Computed values

LDA predicts that trigonal ZrSnSe₄ (P3m1) (pressure: 1.5 GPa) (remark: doubtful: the gap is so narrow that the bands may be crossed or inverted) has a calculated bandgap of 0.0 eV.

GFN1-xTB (tight binding) gives 8H-SiC (P63mc) (+2% biaxial strain in the (0001) plane) a cell volume per atom of 12 Å³ per atom. Experiment gives unstrained SiC (8-layer polytype, P63mc) a volume of 10.34 Å³/atom (diffraction).

PBEsol gives orthorhombic Zr₂TiNbC₂Si₂ (Pmm2) ((010) biaxial strain, ε = -0.8%) a mean density of states in a window of roughly ±0.2 eV centred on E_F of 0.491 states/eV per atom, an elastic strain energy of 1.944 meV atom⁻¹ and a ⟨σ_∥⟩ (tension positive) of -2.590 GPa.

r2SCAN+rVV10 predicts that ZrSnSSe3 (P3m1) (-1.2% biaxial strain in the (0001) plane) has an electron band mass of 0.43 m0.

SevenNet-0 (machine-learned potential) predicts that MgCdHF3 (Cmcm) has an incompressibility of 64 GPa.

PBEsol gives a nanosheet of SnTiS₂Se₂ an avg. NN distance r_NN of 2.493 Å, an out-of-plane distance between the outermost atoms of 3.022 Å, a unit-cell parameter a of 3.529 Å, a unit cell dimension b of 6.405 Å and an average distance from the Ti site to its 6 nearest neighbors of 2.504 Å.

r2SCAN gives rock-salt CdTe (Fm-3m) (-3% biaxial strain in the (001) plane) a cell volume per atom of 27 Å³ per atom. Experimentally, unstrained CdTe (F-43m) has a volume of 34.01 Å³/atom (diffraction).

SevenNet-0 (machine-learned potential) predicts that monoclinic YGa₂AlO₆ (Cm) has a cell volume per atom of 12 Å³ per atom.

PET-OMat-S (machine-learned potential) predicts that Ni4GeSi3 (R3) (-0.5% biaxial strain in the (0001) plane) has a cell volume per atom of 12 Å³ per atom.

rev-vdW-DF2 gives trigonal SnTiTe₄ (P-3m1) (pressure: 1.5 GPa) a calculated bandgap of 0.0 eV.

PBEsol predicts that cubic NbC (under biaxial strain of -2.4% in the (001) plane, other dimensions fixed) has a wavenumber of the lowest-lying optical phonon at the Brillouin zone centre (negative if imaginary) of 534.5 cm⁻¹.

PET-OMat-S (machine-learned potential) predicts that monoclinic CrCoB₈ (C2/m) has a ΔH_f of -0.1 eV per atom.

HSE06 gives tetragonal PbZn₂PAs (P4mm) a calculated minimum direct band gap of 1.175 eV.

PBEsol predicts that rhombohedral K₄CdAs₂ (R-3m) (with the lattice vectors of K₄ZnAs₂) has an avg. NN distance r_NN of 2.926 Å and an average distance from the Cd site to its 2 nearest neighbors of 2.455 Å.

PBE+D3(BJ) predicts that hexagonal ScB₅N₆ (P-6m2) has a cell volume per atom of 10 Å³ per atom.

PBEsol gives Hf2ZrNb2N5 (Immm) (+1.5% biaxial strain in the (001) plane) a cell volume per atom of 11 Å³ per atom.

LDA predicts that trigonal ordered W₀.₅Mo₀.₅S₁.₅Te₀.₅ (P3m1) ((0001) biaxial strain, ε = +1.5%) (remark: doubtful: the gap is so narrow that the bands may be inverted) has a reciprocal of the direction-averaged inverse hole effective mass of 0.690 m0.

PET-OMAD-S (machine-learned potential) predicts that tetragonal YCd₄SbO₄ (P4/mmm) (pressure: 7.5 GPa) has a cell volume per atom of 16 Å³ per atom.

PBEsol predicts that rhombohedral PdCoOS (R3m) ((11-20) biaxial strain, ε = -1%) has an avg. Fermi velocity v_F of 2.977 10⁵ m/s, an elastic strain energy of 2.876 meV atom⁻¹ and a ⟨σ_∥⟩ (tension positive) of -3.704 GPa.

r2SCAN gives rhombohedral GeSi₃C₃Sn (R3m) (remark: doubtful: it includes the strain energy of another functional's geometry) a ΔH_f of 0.0 eV per atom.

PBEsol gives monoclinic Ir₂PtNiSi₄ (Pm) a unit-cell parameter a of 5.318 Å, a unit cell dimension b of 3.491 Å, a unit-cell edge length c of 5.984 Å, a D_calc of 11.22 g/cm3, an avg. NN distance r_NN of 2.379 Å and a lattice parameter β (conventional cell) of 90.34 deg.

r2SCAN+D3(BJ)-ATM gives trigonal ordered Cd₀.₂₅Zn₀.₇₅O (P3m1) a cell volume per atom of 13 Å³ per atom.

vdW-DF-cx gives trigonal Ge₂Sc₂Te₅ (P-3m1) (ordering with P-3m1 symmetry, 0% of pairs unlike) a ΔH_f of -0.7 eV per atom.

r2SCAN predicts that trigonal FePtNi (P3m1) ((0001) biaxial strain, ε = -2%) has a magnetic moment of 1.3 μ_B/atom.

PBEsol predicts that cubic Nb₄AlTe₈ (F-43m) ((111) biaxial strain, ε = -1.5%) has a unit-cell parameter a of 11.03 Å, a D_calc of 7.040 g/cm3, an avg. NN distance r_NN of 2.664 Å, a minimum first-shell distance around Te of 2.617 Å, a distance from Te to its farthest first-shell neighbor of 2.976 Å and a strain component in the direction normal to (111) of 1.894 %.

LDA gives HfZrAl3C4 (P-6m2) (remark: doubtful) a mean density of states in a window of roughly ±0.4 eV centred on E_F of 0.106 states/eV per atom.

PET-MAD-S 1.6 (machine-learned potential) gives orthorhombic CuGaSe₂ (Pmn2₁) ((100) biaxial strain, ε = +1%) an elastic strain energy of 1.421 meV atom⁻¹ and a ⟨σ_∥⟩ (tension positive) of 1.056 GPa.

r2SCAN predicts that TiTaN2 (P-6m2) (at 2 GPa) has a mean density of states in a window of roughly ±0.2 eV centred on E_F of 0.430 states/eV per atom and an avg. Fermi velocity v_F of 3.881 10⁵ m/s.

HSE06@PBE gives orthorhombic Ga₃PAs₂ (Pmm2) (under biaxial strain of +3% in the (100) plane, other dimensions fixed) a calculated bandgap of 1.1 eV.

r2SCAN gives SrO2 (I4/mmm) a reciprocal of the direction-averaged inverse hole effective mass of 2.348 m0.

PBE+U gives tetragonal MnCoF₄ (P-4m2) a magnetic moment of 0.0 μ_B/atom.

EAM (force field) gives TaMoCo6 (P-6m2) (-2.25% biaxial strain in the (0001) plane) a cell volume per atom of 12 Å³ per atom.